LC-ωPBE run on orthorhombic Ga2Sn2S5 [#33], r2SCAN-optimized structure finished: theoretical Eg (direct) = 6.67 eV
G₀W₀@r2SCAN run on tetragonal RuIn3 [#136], r2SCAN-optimized structure finished: theoretical Eg (direct) = 0.92 eV
G₀W₀@PBE run on AgBiP2S6 [P-1], on the r2SCAN+rVV10 structure finished: theoretical Eg (direct) = 2.16 eV; vs experiment: band gap = 1.7 eV (powder, 295 K, diffuse reflectance)
hybrid DFT (HSE06) run on monoclinic NaSmP2S6 [#14], r2SCAN-optimized structure (remark: 4f levels left out) finished: theoretical Eg (direct) = 3.88 eV
r2SCAN-L run on chalcopyrite AgGaSe2 finished: theoretical Eg (direct) = 0.64 eV; vs experiment: band gap = 1.83 eV
B3LYP run on HfB2O5 [P21/c] finished: theoretical Eg (direct) = 6.62 eV
hybrid DFT (HSE06) run on orthorhombic Bi2ZnB2O7 [#32] finished: theoretical Eg (direct) = 3.97 eV
HSEsol run on Ni3(BO3)2 [Pnnm] finished: theoretical Eg (direct) = 4.83 eV
B3LYP run on 1T-GeI2 (remark: it relaxed far from the starting structure) finished: theoretical Eg (direct) = 3.66 eV; vs experiment: band gap = 2.59 eV (optical measurement)
G₀W₀@r2SCAN run on KGaSnSe4 [I222], on the r2SCAN+rVV10 structure finished: theoretical Eg (direct) = 3.31 eV; vs experiment: KGaSnSe4 (γ, cubic, Pa-3): band gap = 2.1 eV
BLYP run on orthorhombic Pd(IO3)2 [#61] (remark: it relaxed far from the starting structure) finished: theoretical Eg (direct) = 1.29 eV
CAM-B3LYP run on cubic CrN, r2SCAN-optimized structure finished: theoretical Eg (direct) = 4.50 eV
BEEF-vdW run on cubic LiZnN [#216] finished: theoretical Eg (direct) = 0.54 eV; vs experiment: band gap = 1.91 eV (at an unstated temperature)
G₀W₀@r2SCAN run on α-Cs3Sb2Cl9 [#150], at the r2SCAN+rVV10 geometry finished: theoretical Eg (direct) = 3.99 eV; vs experiment: Cs3Sb2Cl9 (orthorhombic beta phase, Pnma): optical gap = 2.86 eV (UV-vis absorption)
G₀W₀@HSE06 run on B1 PbS, at the r2SCAN+rVV10 geometry finished: theoretical Eg (direct) = 1.00 eV; vs experiment: smallest direct gap = 0.41 eV (rocksalt, 300 K, direct)
GLLB-SC run on cubic AgSbO3 [#227], r2SCAN-optimized structure finished: theoretical Eg (direct) = 2.04 eV; vs experiment: optical gap = 2.3 eV (at room temperature, by spectroscopic ellipsometry, on a polished pressed pellet)
r2SCANh run on paraelectric SbSI, at the r2SCAN+rVV10 geometry finished: theoretical Eg (direct) = 2.46 eV; vs experiment: smallest direct gap = 1.88 eV (paraelectric, along c, 298 K, E parallel to c, absorption edge)
LC-ωPBE run on orthorhombic BaV2O5(SeO3) [#62], r2SCAN-optimized structure finished: theoretical Eg (direct) = 8.72 eV; vs experiment: band gap = 2.13 eV (powder, UV-vis diffuse reflectance)
r2SCAN+rVV10 run on monoclinic TaCl3 [#12] finished: theoretical Eg (direct) = 0.61 eV
DFT (PBE) run on clinopyroxene CaFeSi2O6 finished: theoretical Eg (direct) = 0.28 eV
G₀W₀@HSE06 run on rock-salt SrTe [Fm-3m], on the r2SCAN+rVV10 structure finished: theoretical Eg (direct) = 4.19 eV; vs experiment: smallest direct gap = 3.6 eV (optical spectroscopy)
HSEsol run on beta-FeSe [P4/nmm] finished: theoretical Eg (direct) = 1.61 eV
PBE0 run on wurtzite ZnO [#186] finished: theoretical Eg (direct) = 3.19 eV; vs experiment: band gap = 3.2 eV (wurtzite)
G₀W₀@r2SCAN, plus r2SCAN's shift by spin-orbit coupling run on tetragonal Zn3P2S8 [#118], r2SCAN-optimized structure finished: theoretical Eg (direct) = 4.12 eV; vs experiment: band gap = 3.12 eV (optical)
G₀W₀@r2SCAN run on olivine-type Cd2GeO4 [Pnma], on the r2SCAN structure finished: theoretical Eg (direct) = 3.27 eV
HSE06+D3 run on monoclinic YCd4O(BO3)3 [#8] finished: theoretical Eg (direct) = 4.01 eV
revPBE+D3 run on KB3O5 [P21/c] finished: theoretical Eg (direct) = 5.58 eV
SCAN run on hexagonal Li3N [#191] finished: theoretical Eg (direct) = 1.66 eV
G₀W₀@HSE06 run on SrBi2Nb2O9 [Cmc21], on the r2SCAN structure finished: theoretical Eg (direct) = 4.25 eV; vs experiment: band gap = 3.43 eV (powder, UV-visible absorption edge)
G₀W₀@PBE run on cubic CsSnCl3, at the r2SCAN+rVV10 geometry finished: theoretical Eg (direct) = 1.70 eV; vs experiment: optical gap = 2.83 eV (at room temperature, by diffuse reflectance, on a powder)
r2SCAN+rVV10 run on alpha-BeH2 [#72] finished: theoretical Eg (direct) = 5.89 eV
HSEsol run on alpha-NaVO3 [C2/c] finished: theoretical Eg (direct) = 5.06 eV; vs experiment: band gap = 3.1 eV (powder, 295 K, diffuse reflectance)